Computed values

[r²SCAN+rVV10//rev-vdW-DF2] the reaction TiCpCl3* + AlH2* → TiCpCl2* + AlH2Cl* on Al-terminated Al3Ti(110) (remark: this method puts whole depositions too far uphill; may include the slab's own magnetism): ΔE_rxn (species adsorbed separately) = -1.24 eV
[ωB97M(2) with measured sublimation enthalpies and rev-vdW-DF2's formation energy of the solid] the reaction MoBr4(g) + 4 SiH3CH3(g) → MoSi2(s) + 2 SiBr2(g) + 6 H2(g) + 4 CH3(g) (remark: the same calculation in ωB97M-V missed its lab check): 298 K reaction enthalpy = 6.84 eV
[CCSD(T) with measured sublimation enthalpies] the reaction Rh(EtCp)(chd)(g) + 13/2 N2H4(g) → Rh(s) + 13 HCN(g) + 15 H2(g), chd: 1,3-cyclohexadiene: 298 K reaction enthalpy = 9.27 eV
[rev-vdW-DF2//r²SCAN+rVV10] clean (110) surface of molybdenum, reaction Mo-[C3H7Si]* + MoCl5 → Mo-MoCl4* + [C3H7Si]Cl at a full inhibitor layer of trichloro(propyl)silane (bound by Si(nPr)Cl3 → SiC3H7* + 3 Cl*; 2.0 per nm²), 1.54 nm² cell (remark: not checked against measurements; other bonds change too): reaction energy from the separated reactants to the separated products = 0.20 eV
[DD-PBE0 on HSE06 geometries] diamond cubic Si [Fd-3m], Zn on Si's site next to Zn on Si's site, charge +1, spin 1/2, about C2h symmetry, nucleus: Zn with 3 Si at 2.37 to 2.41 Å and 1 Zn at 2.77 Å, part of the defect, 2.37 Å from the atom with the most spin, mean of 2 alike (remark: probably depends on the cell's size; sensitive to the k-mesh): zinc-67 nuclear quadrupole coupling constant (NQCC) = 48.0 MHz, net unpaired spin inside the atomic Voronoi polyhedron = 0.050 electrons
[rev-vdW-DF2//r²SCAN+rVV10] bare C54-TiSi2(001), tricarbonyl(trimethylenemethane)ruthenium adsorbed on a full inhibitor layer of trimethoxy(propyl)silane (bound by Si(nPr)(OMe)3 → SiC5H13O2* + CH3O*; 1.3 per nm²), less one molecule per cell,, 1.57 nm² cell (remark: not checked against measurements; the slab has a lower form): energy of molecular adsorption, with negative values meaning bound = -3.09 eV
[B2GP-PLYP-D3(BJ)//ωB97X-D3(BJ)] gaseous NiH, name: nickel monohydride (remark: not checked against measurements; a ground state's spin is unsure; spin-contaminated; an electronic state is unsure): VDE (anion) = 0.65 eV
[r2SCAN] orthorhombic TaIr [Pmma], axes b < c < a: unit-cell parameter a = 13.781 Å, unit-cell parameter b = 2.861 Å, c lattice constant = 4.829 Å; vs measured: a = 13.661, b = 2.83, c = 4.803 Å (diffraction, on the paper's own axes)
[HSE06] zinc-blende GaAs, bromine substitutional on arsenic: d_min(Br–Ga), q = +1 = 2.68 Å, off-center displacement of Br (charge state +1) = 0.10 Å
[transition-state theory on r²SCAN+rVV10] non-crystalline Si3N4 with 4.3 surface NH2 and 4.3 surface NH per square nanometer, reaction Mo(CO)6 → MoC6O6(NH2)* (in which the surface's Si-N bond parts, with what it took from the surface in brackets) at a full inhibitor layer of benzotriazole (bound by benzotriazole + NH2* → C6H4N3* + NH3; 3.4 per nm²), less one molecule per cell,, 1.16 nm² cell, gas at 10 Pa (remark: not checked against measurements; from a constrained structure, not a true saddle; its edge-sharing tetrahedra may be unusually reactive; one patch of a glass that a learned potential made; the final products' energy is unknown; the slab has a lower form; with estimated vibrations): log10 of the net turnover frequency in s⁻¹ at 150 °C, neglecting competing reactions = -36.5, log10 of the net turnover frequency in s⁻¹ at 250 °C, neglecting competing reactions = -29.6, log10 of the net turnover frequency in s⁻¹ at 350 °C, neglecting competing reactions = -24.9
[binary-encounter-Bethe (BEB) theory on Hartree-Fock orbitals with an ωB97M-V threshold] gaseous ZrF3(NMe2), name: (dimethylamido)trifluorozirconium (remark: not checked against measurements; Hartree-Fock's electronic state may differ from DFT's): total electron-impact ionization cross section at 70 eV = 12.7 Å², total electron-impact ionization cross section at 100 eV = 13.1 Å², total electron-impact ionization cross section at 200 eV = 11.4 Å², total electron-impact ionization cross section at 500 eV = 7.20 Å², total electron-impact ionization cross section at 1000 eV = 4.50 Å²
[PBEsol ΔSCF on r²SCAN+rVV10 geometries] bare Ge(100), with buckled dimers (p(2×2)), C atom (bonded to 2 C and O) of intact adsorbed acetylacetone (enol), coverage 0.78 per nm² (remark: less sure, as electrons probably drifted into a level that the hole pulls down): C 1s core-level binding energy (CLBE, from the surface's pre-adsorption vacuum level, aligned to one measured peak) = 290.37 eV
[ωB97X-D3(BJ)] gaseous Mg(SiH3)Cl⁺, doublet, cation of: chloro(silyl)magnesium: Hirshfeld charge on Mg = 0.85 e, Hirshfeld charge of the silyl group = 0.40 e, Hirshfeld charge on Cl = -0.26 e, Hirshfeld ρs(Mg) = 0.30, Hirshfeld-partitioned spin population of the silyl substituent = 0.66, Hirshfeld ρs(Cl) = 0.04
[scalar-relativistic ωB97M-V] an isolated pair of neutral Na and Tc atoms, lowest electronic state found, relative to the separate atoms (remark: not checked against measurements): potential energy of interaction with the atoms 0.5 Å apart = 944.4 eV, potential energy of interaction with the atoms 0.6 Å apart = 517.6 eV, potential energy of interaction with the atoms 0.7 Å apart = 303.6 eV, potential energy of interaction with the atoms 0.8 Å apart = 191.4 eV, potential energy of interaction with the atoms 0.9 Å apart = 125.4 eV, potential energy of interaction with the atoms 1 Å apart = 83.17 eV
[transition-state theory on HSE06-D3(BJ)//r²SCAN+rVV10] a-Al2O3 (7.2 OH/nm²), tris(dimethylamino)(methyl)silane adsorbed, 1.11 nm² cell, gas at 10 Pa (remark: not checked against measurements; one patch of a glass that a learned potential made; the slab has a lower form): base-10 logarithm of the equilibrium fractional coverage of the intact adsorbate at 250 °C, without reactions = -8.2
[RPBE ΔSCF on r²SCAN+rVV10 geometries] bare Ir(111), O atom (bonded to C, and to Ir of the surface; one of 2 alike) of intact adsorbed W(CO)6, coverage 0.98 per nm² (remark: its lab check passed, but had no case like this; at best metastable, as a reacted form is lower): O 1s core-level binding energy relative to EF (calibrated against one experimental peak) = 531.24 eV
[HSE06] alpha-quartz silicon(IV) oxide, As_O defect, net spin 1 μB at charge +2 and 0 μB at charge +1, in a metastable form at charge +1 (remark: it has rearranged away from the named sites; a lower state was found): (+/2+) level relative to the valence band maximum = 3.26 eV, (+/2+) level's depth below the conduction band minimum = 4.57 eV
[B3LYP-D4/C-PCM] aqueous-phase oxidative attack of H2O2 on the Ge–Ge bond of a GeH(GeH3)F-GeH3 cluster representing germanium, 3 further explicit waters, etchant at 1 mol/L, multistep oxidation (remark: this method missed its lab check; ωB97M-V's barriers for Ge and SiGe are far above those from measured etch rates): free energy rise between the two structures that determine the ωB97M-V barrier (25 °C) = 117.8 kJ mol⁻¹
[optB88-vdW//r²SCAN+rVV10] hydroxylated m-ZrO2(-111) with 4.5 bridging OH/nm², reaction O-H* + Hf(NMe2)4 → O-Hf(NMe2)3* + HNMe2 (Hf(NMe2)4 = tetrakis(dimethylamido)hafnium) at a full inhibitor layer of ethanol (bound by EtOH + OH* → C2H5O* + H2O; 4.5 per nm²), less one molecule per cell,, 1.33 nm² cell (remark: not checked against measurements): transition-state energy relative to the separated reactants = -1.07 eV, activation energy Ea referenced to the adsorbed state = 0.12 eV, transition-state destabilization by the inhibitor (positive if raised), inhibited minus uninhibited surface at their respective best sites = 1.15 eV, E(adsorbed products) − E(separated reactants) = -2.14 eV, reaction energy from the separated reactants to the separated products = -1.37 eV
[LAK on r²SCAN geometries] a-InGaZnO4 (cooling rate 270 K/ps), Zn atom (bonded to 4 O at 1.87 to 2.14 Å), defect-free, quenched sample 5 (remark: such values missed their lab check; a learned potential made the glass): zinc-67 quadrupolar coupling C_Q = 30.8 MHz
[ωB97M-V//ωB97X-D3(BJ)] gas-phase reaction RuH2(PF3)3⁻ → RuH(PF3)3 + H⁻ (remark: not checked against measurements): dissociation energy at 0 K = 4.58 eV
[r²SCAN+rVV10] 180° DW on (10-10) in wurtzite-type Al0.704Sc0.296N, the zigzag inversion boundary IDB*, one random arrangement of 216 sites: single-domain lattice constant a = 3.245 Å, single-domain lattice constant c = 4.992 Å
[r²SCAN-D4//ωB97X-D3(BJ)] gaseous Mo(SiMe3)F5, name: pentafluoro(trimethylsilyl)molybdenum (remark: not checked against measurements; the neutral has a lower form): VIE = 9.19 eV, IP_ad (cation rearranges during geometry optimization) = 6.43 eV, vertical electron affinity EA_v = 2.03 eV
[ωB97M-V/SMD//B3LYP-D4 with 12 explicit outer waters] Fe(C6H5O3)(H2O)4²⁺ (aq), octahedral, sextet, ligand bound by 1 carbonyl O and 1 phenolic O; ligand, in any protonation state: maltolate: total charge on the outer waters from IAO population analysis = 0.57 e
[HSE06] monoclinic HfO2 [P21/c], Ta on Hf's site, charge 0, spin 1/2, about C1 symmetry, nucleus: O with 2 Hf at 2.04 to 2.14 Å and 1 Ta at 2.05 Å, 2.05 Å from the atom with the most spin: isotropic hyperfine parameter a for ¹⁷O = 3.87 MHz, A_dip(¹⁷O) (A∥ = A_iso + 2A_dip) = -3.34 MHz, net unpaired spin inside the atomic Voronoi polyhedron = 0.035 electrons, local s-channel spin population (PAW-sphere projection) = -0.001 electrons, p-orbital spin population in the atom's PAW sphere = 0.003 electrons
[HSE06 on r²SCAN geometries] amorphous In2O3, In atom (bonded to 7 O; 3.60 Å from the defect) at an O vacancy holding one H (charge +1; as H on metal; the missing O was bonded to 3 In; nearest metals In at 1.9 Å, In at 2.0 Å, In at 2.9 Å, In at 3.6 Å and In at 3.7 Å) (remark: such values missed their lab check, which had only other elements; a learned potential made the glass): C_Q(¹¹⁵In) = 132 MHz
[r2SCAN] amorphous In-Ga-Zn oxide (In:Ga:Zn = 4:2:3), In atom (bonded to 5 O; 3.90 Å from the defect) at an O vacancy holding one H (charge +1; as H on metal; the missing O was bonded to 1 In, 1 Ga and 2 Zn; nearest metals Ga at 1.7 Å, Zn at 2.1 Å, In at 2.5 Å, Zn at 2.8 Å and Zn at 3.5 Å) (remark: not checked against measurements; a learned potential made the glass; without the cell's charged background, about 0.2 eV higher per unit of positive charge; with the core hole its sign may differ): initial-state In 1s binding energy relative to the average for indium in the defect-free film = 0.28 eV, initial-state contribution to the In 1s binding energy shift, referenced to the same atom with no defect present = 0.10 eV
[r²SCAN ΔSCF on r²SCAN+rVV10 geometries] pristine tungsten (110) substrate, C atom (in C3H9Si; bonded to 3 H and Si, and to W of the surface; one of 2 alike) of reacted SiHMe3 (split into C3H9Si (on W) and H (on W)), coverage 0.88 per nm² (remark: its lab check passed, but had no case like this; other products may be lower): C 1s core-level binding energy relative to EF (calibrated against one experimental peak) = 283.86 eV
[RPBE on rescaled rev-vdW-DF2 geometries] F in place of one Al atom 2.1 Å below the Al/Co-terminated CoAl(110) surface, F relaxes off the site (remark: the same calculation in rev-vdW-DF2 missed its lab check on pure metals; magnetic, but relaxed without spin): incorporation energy of F in place of Al (F supplied by gaseous HF minus ½ H2, displaced atom going to crystalline Al) = 5.10 eV, ΔE_seg (this site minus the equivalent site at 4.1 Å depth) = -0.42 eV
[ωB97M-V//ωB97X-D3(BJ)] gas-phase dissociative electron attachment e⁻ + ZnMe(nPr) → ZnMe + nPr⁻ (remark: not checked against measurements): reaction threshold energy from thermochemistry at 0 K = 2.99 eV
[scalar-relativistic r²SCAN] isolated neutral As–Pt atom pair, lowest electronic state found, classical scattering by the repulsive part of the potential, by centre-of-mass energy (remark: not checked against measurements): MTCS at 100 eV = 4.69 Å², MTCS at 300 eV = 3.12 Å², MTCS at 1000 eV = 1.77 Å², MTCS at 3000 eV = 0.984 Å²
[LAK on r²SCAN geometries] amorphous In-Ga oxide (In:Ga = 1:1), O atom (bonded to 1 In and 2 Ga at 1.84 to 2.08 Å), defect-free, quenched sample 1 (remark: such values missed their lab check; a learned potential made the glass): ¹⁷O C_Q = 5.31 MHz